Calculated properties

KNa₂BiBr₆ [R3] / revTPSS (remark: doubtful: it includes the strain energy of another functional's geometry) / formation energy -1.40 eV per atom
CuAg [Pmmn] / PBEsol / density 10.03 g/cm³ / mean distance to the nearest neighbour 2.638 Å / lattice constant a 2.721 Å / lattice constant b 4.456 Å / lattice constant c 4.681 Å / mean distance from the Cu site to its 12 nearest neighbours 2.710 Å; vs observed: CuAg (amorphous): density 9.75 g/cm³ (metallic glass)
Sr₂CaS₃ [P3̄m1] / r2SCAN / volume 26.1 Å³ per atom
LuGeBi [Cmcm], on the lattice of YGeBi / PBEsol+U+D3(BJ) / density of states within about 0.2 eV of the Fermi level 0.359 states/eV per atom
RhAl₃ [Cmcm] / r²SCAN+rVV10 / volume 14.4 Å³ per atom
PbZn₃Se₂Te₂ [Amm2] / LAK / formation energy -0.61 eV per atom
MgYCu₄ [F4̄3m], in the MgYCo₄ lattice / HSE06 / lowest optical phonon at the zone centre (negative if imaginary) 120.8 cm⁻¹
MgHg₂Zn₃Te₆ [P3m1], -3.6% uniaxial strain parallel to [0001] / vdW-DF3-opt1 / energy relative to the unstrained cell 8.977 meV/atom / uniaxial stress, positive in tension -2.402 GPa
Hf₂V₃Co [R3̄m], uniaxial ε_[112̄0] = +2%, ε⊥ = 0 / HSEsol / computed band gap 0.00 eV
W₂B [I4/mcm], +1.5% uniaxial strain parallel to [100] / PET-OMAD-S (machine-learned potential) / volume 12.2 Å³ per atom; vs observed: unstrained W2B (I4/mcm): volume 12.26 Å³/atom (diffraction)
Zr₃Ti₃Ga₂P [P6̄2m] / PET-OMat-S (machine-learned potential) / lowest optical phonon at the zone centre (negative if imaginary) 129.0 cm⁻¹
Sn₂PbSiO₈ [C2/m] / HSE12s / computed smallest direct gap 2.312 eV
CsLuScF₇ [Amm2] / PBEsol (remark: doubtful) / hole mass (harmonic mean over directions) 4.474 m_e
Pd₇Al [Fm3̄m] / HSE06 / density of states within about 0.2 eV of the Fermi level 0.904 states/eV per atom
L10 MnPd [P4/mmm], +1% uniaxial strain along [001] / PET-OMat-S (machine-learned potential) (remark: doubtful: it relaxed to a cell whose proportions differ from the given one's by over 8%) / volume 15.2 Å³ per atom; vs observed: unstrained MnPd (P4/mmm): volume 14.84 Å³/atom (diffraction)
ordered Mg₀.₂₅Zn₀.₇₅S₀.₅Te₀.₅ [R3m] / LDA / computed smallest direct gap 0.539 eV
ZrPd₂O₆ [P3̄1m], +0.5% uniaxial strain parallel to [11̄00] / ωB97X (remark: doubtful: the k-points may have missed a band edge, or a crossing of bands) / computed band gap 7.70 eV
La₂MgZnN [P4/mmm], at p = 1.5 GPa / SevenNet-l3i5 (machine-learned potential) / volume 22.3 Å³ per atom
Ag2FeSiS4 [Fmm2] / HSE06 (remark: doubtful) / hole mass (harmonic mean over directions) 0.964 m_e
Mn₃ZnC [Pm3̄m], (110) biaxial strain, ε = -1.2% / r2SCAN / density 6.551 g/cm³ / mean distance to the nearest neighbour 2.130 Å / shortest distance from C to its first shell of neighbours 1.960 Å / longest distance from C to its first shell of neighbours 1.979 Å / strain normal to the (110) plane 0.763 %
Sr2Ag8ZnHg [P-6m2] / HSE06 / density of states within about 0.4 eV of the Fermi level 0.323 states/eV per atom / shear modulus (Hill average) 23.76 GPa / Young's modulus (Hill average) 62.69 GPa / elastic constant C11 86.04 GPa / elastic constant C12 37.04 GPa / elastic constant C13 43.78 GPa
Ca₂Ag₂Al [Immm] / PBEsol (remark: without LO-TO splitting) / highest zone-center phonon 266 cm⁻¹
ordered Sc₀.₂₅Ga₀.₅Al₀.₂₅N [P3m1], (0001) biaxial strain, ε = -3% / PET-OMat-S (machine-learned potential) / volume 11.7 Å³ per atom
PbZn₃S₂Se₂ [Cmm2] / PBEsol / hole mass (harmonic mean over directions) 0.719 m_e / shear modulus (Hill average) 11.12 GPa / Young's modulus (Hill average) 30.94 GPa / Poisson's ratio (Hill average) 0.391 / longitudinal speed of sound in a polycrystal 3.333 km/s / transverse speed of sound in a polycrystal 1.408 km/s
AgCuZnGeS₄ [I4̄] / PBEsol / electron effective mass 0.09 electron masses
Ta₄Cr₃ [P6/mmm] / HISS+SOC / volume 15.2 Å³ per atom
Nb3Mo3Al2C4 [P3m1] / PET-MAD-S 1.6 (machine-learned potential) / lowest optical phonon at the zone centre (negative if imaginary) 62.50 cm⁻¹
Mg₂YSi₂ [P4/mmm], (001) biaxial strain, ε = +0.8% / PET-OMAD-S (machine-learned potential) / volume 19.9 Å³ per atom
Sc2GaAlN4 [P4/mmm], +1.2% biaxial strain in the (001) plane / r2SCAN / volume 10.5 Å³ per atom
ordered Cd₀.₅Zn₀.₅Te [Pmc2₁] / PBEsol / lowest optical phonon at the zone centre (negative if imaginary) 29.57 cm⁻¹
MoWSe2Te2 [P3m1] / rVV10 / formation energy -0.27 eV per atom
Ti₃Ru₄Cu [Pmmm] / r2SCAN / density 9.122 g/cm³ / mean distance to the nearest neighbour 2.590 Å / lattice constant a 3.097 Å / lattice constant b 4.239 Å / lattice constant c 8.476 Å / mean distance from the Cu site to its 8 nearest neighbours 2.623 Å